PBE predicts that AlBN2 (P3m1) (-3% biaxial strain in the (0001) plane) has a static dielectric constant of 9.
PBE predicts that InAlN2 (P3m1) (remark: doubtful) has a static dielectric constant of 11.
PBEsol gives NaBiZr2O6 (R3) (+2% isotropic strain within the (10-10) plane) a static dielectric constant of 36.
PBEsol gives Cd2ZnS3 (P3m1) (remark: doubtful) a static dielectric constant of 10.
In the lab, unstrained MgO (cubic, Fm-3m) shows a static permittivity of 10. PBE predicts that B1 MgO (under biaxial strain of -2.4% in the (001) plane, other dimensions fixed) has a static dielectric constant of 9.
PBEsol predicts that Cs4ZnCl6 (Im-3m) has a static dielectric constant of 6.
PBEsol predicts that GeSiN2O (Cc) has a static dielectric constant of 7.
Experiment gives GeO2 (P42/mnm) a static permittivity of 14.5 (single crystal, in the basal plane, infrared reflectance). PBE predicts that GeO2 (P4_32_12) has a static dielectric constant of 6.
In experiments on Hf3N4 (amorphous), the static permittivity is 30 (film, grown by atomic layer deposition). PBEsol predicts that spinel Hf3N4 (remark: doubtful) has a static dielectric constant of 64.
PBE predicts that GeHfO4 (Cmmm) (lattice fixed to that of GeTiO4) has a static dielectric constant of 17.
PBE predicts that MgZnSSe (P3m1) (+1% isotropic strain within the (0001) plane) has a static dielectric constant of 9.
In experiments on unstrained AgCl (Fm-3m), the static permittivity is 11.15 (298 K). PBE predicts that AgCl (F-43m) (uniaxial strain ε = +1% along [110]) (remark: doubtful) has a static dielectric constant of 7.
PBEsol gives delafossite LuAgO2 (R-3m) a static dielectric constant of 11.
PBEsol gives SnSiO4 (Cmmm) (+3% biaxial strain in the (001) plane) a static dielectric constant of 14.
PBE gives HfGeSi4N8 (Pm) a static dielectric constant of 10.
When SnO2 (cassiterite, P42/mnm) is measured, the static permittivity is 13 (natural mineral grains). PBEsol gives anatase-type SnO2 (I4_1/amd) a static dielectric constant of 10.